Simulation summary

At the DFT (PBEsol) level, CaO6Sn2Sr [P4/mmm, #123] shows an atomic volume of 13.2 Å3/atom.
According to DFT (PBEsol), rocksalt NSc (-1.2% uniaxial strain along [110]) has an atomic volume of 11.0 Å3/atom. Experiment gives unstrained NSc (Fm-3m) a volume of 10.94 Å³/atom (diffraction).